We ran mBJ on O9 Pb3 Sn1 Ti1 Zr1 (space group Cm) (-1.5% biaxial strain in the (010) plane, other dimensions held) and found that its calculated smallest direct gap is 3.707 eV. When K2TeCl4Br2 (space group I4/mmm) is calculated with vdW-DF3-opt1, the calculated band gap is 1.92 eV. Experimentally, C4H7I2NS2 (Cc) has a = 16.121, b = 5.95, c = 13.105 Å (293 K, X-ray diffraction, on the paper's own axes). We ran r2SCAN+D3(BJ) on C4H7I2NS2 (space group Cc) (at 5 GPa) and found that its lattice constant a is 14.99 Å, its lattice constant b is 5.618 Å, its lattice constant c is 11.55 Å, its density is 3.349 g/cm³, its mean distance to the nearest neighbour is 1.386 Å and its shortest distance from I to its first shell of neighbours is 2.596 Å. We ran DFT (LDA) on ordered Mg3PdAl0.5Ga0.5 (space group Pmm2) (-1% uniaxial strain along [010]) and found that its density of states within about 0.2 eV of the Fermi level is 0.369 states/eV per atom. When Cl6 Na2 Os1 (space group R-3) (-1.5% biaxial strain in the (0001) plane) is calculated with DFT (LDA), the largest spin moment on one atom is 1.083 μB. When Hf3 Ir2 Ru4 Sc3 (space group P4/mmm) is calculated with DFT-HSE06, the calculated band gap is 0.00 eV. We ran DFT-PBEsol on B5P2AsSb2 (space group P1) (P1 order with 44% unlike pairs) and found that its volume is 14.2 Å³/atom. We ran PET-OMat-S (machine-learned potential) on AgZn2ScSe4 (space group Pm) and found that its lowest optical phonon at the zone centre (negative if imaginary) is 19.12 cm⁻¹. We ran MACE-MPA-0 (machine-learned potential) on Al4 Sb3 Se1 (space group Cmmm) and found that its bulk modulus is 58 GPa. When Li5PS4Cl2 (space group Amm2) is calculated with DFT-PBEsol, the calculated smallest direct gap is 2.714 eV. When Y4AlS3 (space group I4/mmm) (on the lattice of Y4InS3) is calculated with DFT-HSE06, the density of states within about 0.2 eV of the Fermi level is 0.226 states/eV per atom, the shear modulus (Hill average) is 48.23 GPa, the Young's modulus (Hill average) is 117.4 GPa, the elastic constant C11 is 162.7 GPa, the elastic constant C12 is 20.68 GPa and the elastic constant C13 is 20.51 GPa. When Pb4Zr3O10 (space group I4/mmm) is calculated with DFT-HSE06, the calculated smallest direct gap is 3.151 eV and the median energy of the optical transitions is 6.875 eV.